First-principles data

- Pb$_{2}$YSbO$_{6}$ (space group Fm$\bar{3}$m, no. 225): DFT-HSE06 (remark: doubtful: the k-mesh, or the interpolation on it, may be too coarse) absorption edge at α = 10 μm⁻¹ 4.339 eV
- Sn3Si5 (space group Pmm2), on the lattice of Ge3Si5: r2SCAN+rVV10 density of electronic states g(E) within roughly 0.2 eV on either side of the Fermi level 0.064 states/eV per atom
- K$_{3}$MnCl$_{5}$ (space group I4/mcm, no. 140), magnetic moments reversed on every other (101) plane: DFT-PBEsol maximum site-projected spin moment 4.193 μB, ΔE vs. FM start -3.39 meV per Mn atom
- In7AlP8 (space group Amm2): PET-MAD-S 1.6 (machine-learned potential) Hill shear modulus 31.73 GPa, isotropic Young's modulus in the Voigt–Reuss–Hill (VRH) scheme 82.03 GPa, ν (Hill average) 0.293, empirically estimated Vickers hardness 4.791 GPa, aggregate compressional wave velocity V$_{P}$ 4.917 km/s, polycrystalline transverse sound velocity 2.662 km/s
- Pb$_{2}$I$_{3}$Br (space group P$\bar{3}$m1, no. 164): PET-MAD-S 1.6 (machine-learned potential) C$_{11}$ -109.7 GPa, C$_{12}$ 190.8 GPa, C$_{13}$ 6.94 GPa, C$_{33}$ 29.70 GPa, C$_{44}$ -3.41 GPa
- GaAs (space group P2/m, no. 10): DFT-r2SCAN mean atomic volume 18.7 A^3/atom; vs experiment: GaAs (F-43m): volume = 22.59 Å³/atom (diffraction)
- TaSn$_{2}$PtS$_{8}$ (space group P2/m, no. 10), -0.5% biaxial strain parallel to (001): SCAN+rVV10 computed E$_{g}$ 0.00 eV
- α-Hg2MoO4 (space group C2/c): GW (G0W0 from HSE06) computed smallest valence-to-conduction band gap at the same k-point 3.333 eV
- ScRhGaAl$_{4}$ (space group P4/mmm, no. 123): PET-OMat-S (machine-learned potential) lowest zone-centre optic mode frequency (negative when imaginary) 126.7 1/cm
- α-Ga$_{2}$O$_{3}$, -1.2% biaxial strain parallel to (10$\bar{1}$0): DFT-HSE06 computed smallest valence-to-conduction band gap at the same k-point 4.979 eV, energy relative to the unstrained structure 3.678 meV/atom, ⟨σ$_{∥}$⟩ (tension positive) -4.853 GPa; vs experiment: unstrained Ga2O3 (α (corundum), R-3c): smallest direct gap = 5.3 eV
- Cs$_{2}$MgCdAg$_{2}$S$_{4}$ (space group C222, no. 21): SevenNet-0+D3(BJ) (machine-learned potential) (remark: without LO-TO splitting) highest Γ-point phonon frequency 318 1/cm
- Nb$_{3}$HfO$_{8}$ (space group Pmmm, no. 47), +2% strain applied along the [100] axis: DFT-PBEsol computed E$_{g}$ 0.00 eV